LDA run on Zr5Al [Cmmm] (remark: doubtful: it includes the strain energy of another functional's geometry) finished: E_form = -0.2 eV/atom
LDA run on VTaC2 [P4mm] (remark: doubtful: it includes the strain energy of another functional's geometry) finished: E_form = -0.5 eV/atom
r2SCAN run on ZnIn2HfO6 [R3] finished: E_form = -2.3 eV/atom
LDA run on SrPbO3 [R-3] finished: E_form = -2.1 eV/atom [experiment: SrPbO3 (Pnma): formation enthalpy -1.968 eV/atom (powder, 298.15 K, isoperibol solution calorimetry in 6M HCl)]
LDA run on HfTa3Cr8 [P-4m2] (remark: doubtful: it includes the strain energy of another functional's geometry) finished: E_form = -0.1 eV/atom
r2SCAN+rVV10 run on Al6As5N [P31m] finished: E_form = -0.7 eV/atom
HSE06 run on TaVSn [Imma] finished: E_form = 0.0 eV/atom
r2SCAN+D3(BJ) run on GeSnS2Te2 [P3m1] finished: E_form = -0.2 eV/atom
PBEsol run on BaSrSi [F-43m] finished: E_form = -0.3 eV/atom
r2SCAN run on SrBi2Sc2O7 [R32] finished: E_form = -2.5 eV/atom
r2SCAN+D3(BJ) run on RbMg4P2Bi [P4/mmm] finished: E_form = -0.6 eV/atom
PBEsol run on Ga3BP4 [Pmm2] finished: E_form = -0.3 eV/atom